Calculated properties

compound; symmetry; functional; remark; formation energy [eV per atom]; experimental value
tetragonal Yb2PdAuSb2; P-4m2, tetragonal; DFT-r2SCAN; -; -1.01; -
orthorhombic FeCoB2; Amm2, orthorhombic; optB86b-vdW; doubtful: it includes the strain energy of another functional's geometry; -0.39; -
trigonal Mo4Ru3Ni3; P3m1, trigonal; MS0; doubtful: it includes the strain energy of another functional's geometry; 0.27; -
orthorhombic NbWAgCu; Pmm2, orthorhombic; MS-B86bl; doubtful: it includes the strain energy of another functional's geometry; 0.40; -
hexagonal LiYbPb; P-6m2, hexagonal; DFT-PBEsol; -; -0.53; -
Sc4BiS3; I4/mmm; DFT-r2SCAN; -; -1.65; -
trigonal NbZrSTe3; P3m1, trigonal; rev-vdW-DF2; -; -0.86; -
Rb3RhH6; Fm-3m; DFT (LDA); -; -0.46; -
triclinic C10H10Cl2CdN6O2; P-1, triclinic; DFT (LDA); doubtful: it includes the strain energy of another functional's geometry; -0.39; -
orthorhombic YPtMn; Pmma, orthorhombic; PET-OMat-S (machine-learned potential); "not the ground state; doubtful: it relaxed to a cell whose proportions differ from the given one's by over 8%"; -0.50; -
RhAgP2O8; C2/m; DFT-r2SCAN; -; -1.62; -
tetragonal AgAlSiTe4; I-4, tetragonal; DFT-r2SCAN; -; -0.29; -
Heusler TiCo2Al; -; RPA@PBEsol; doubtful: it includes the strain energy of another functional's geometry; -0.55; formation enthalpy -220 kJ/mol, or -0.57 eV/atom (powder, 298 K, high-temperature direct synthesis calorimetry)
monoclinic In3Al2Ga2Sb2As5; Cm, monoclinic; r²SCAN+D3(BJ)-ATM; -; -0.34; -
tetragonal MnRu5Si4; P4/mmm, tetragonal; r²SCAN+rVV10; "not the ground state; doubtful: it includes the strain energy of another functional's geometry"; -0.59; -
tetragonal CaSnTi2O6; P4mm, tetragonal; DFT-r2SCAN; -; -2.91; -
SrPb4Se4S; Immm; DFT-PBEsol; -; -0.84; -
orthorhombic SnSi4C3Ge2; Imm2, orthorhombic; rev-vdW-DF2; -; 0.23; -
orthorhombic NbCo6Ni5; Cmmm, orthorhombic; DFT-HSE06; doubtful; -0.09; -
InAlN2; C2/m; DFT (LDA); doubtful: it includes the strain energy of another functional's geometry; -0.64; -
tetragonal Mn8Ga; I4/mmm, tetragonal; DFT-r2SCAN; doubtful: a missing or small moment may come from starting with too little spin, or none; 0.44; -
Pb2ZrTiO6; Pmm2; DFT (LDA); doubtful: it includes the strain energy of another functional's geometry; -2.64; -
tetragonal FeCo3Cd4; P4/mmm, tetragonal; WC; doubtful: it includes the strain energy of another functional's geometry; 0.37; -
orthorhombic HgSnSeTe; Amm2, orthorhombic; PET-OMat-S (machine-learned potential); doubtful: it includes the strain energy of another functional's geometry; -0.12; -